With PBE+D3(BJ), we obtain for ZrTiN2Br2 (Pmm2) an atomic volume of 20 Å³ per atom. Calculations on a free-standing 2D crystal of CuZnAsBr with DFT (PBE) yield a calculated band-gap energy of 0.0 eV. Calculations on La2Sb (I4/mmm) (+0.8% biaxial strain in the (001) plane) with DFT (PBE) yield an atomic volume of 34 Å³ per atom. As measured, unstrained La2Sb (I4/mmm) has a volume of 32.32 Å³/atom (diffraction). Calculations on ordered W0.75Mo0.25Se1.5Te0.5 (P3m1) with PBE+D3(BJ) yield a directional harmonic mean hole mass ⟨1/mh*⟩⁻¹ of 0.969 mₑ.